| Crystal | Space group | System | Theory | Theoretical minimum direct band gap [eV] | experiment |
|---|---|---|---|---|---|
| OsSeTe | #31 | - | HSE06@PBE | 1.534 | - |
| ZnIn2S4 | #227 | uniaxial strain ∥ [111]: +1.6% | HSE06@PBE | 2.515 | unstrained ZnIn2S4 (hexagonal, P63mc): band gap 2.4 eV (powder, UV-vis diffuse reflectance) |
| HfZrO4 | P-4m2 | -2% biaxial strain in the (001) plane | PBEsol | 4.451 | - |
| ordered Sn0.25Ge0.75I2 | #187 | - | LDA | 1.841 | - |
| rutile-type ZrO2 | - | +3.6% biaxial strain parallel to (001), zero out-of-plane strain | HSE06 | 5.112 | unstrained ZrO2 (monoclinic, P21/c): smallest direct gap 5.3 eV (electron energy loss spectroscopy) |
| CdZn3O4 | - | sheet | PBEsol | 2.214 | - |
| Rb2TeO3 | #12 | +2% biaxial strain parallel to (010), zero out-of-plane strain | HSE06@PBE | 4.999 | - |
| K6AuCuO2 | #187 | - | r2SCAN0 | 2.803 | - |
| Ga7AlP2As6 | #146 | - | HSEsol | 0.246 | - |
| ScAlO3 | C2/m | - | PBE | 4.381 | - |
| Li5F3Cl2 | R-3m | at 1.5 GPa | r2SCAN | 5.635 | - |
| tetragonal SrTiO3 | - | - | B3LYP | 3.581 | band gap 3.2 eV (single crystal, 4.2 K, spectroscopic ellipsometry) |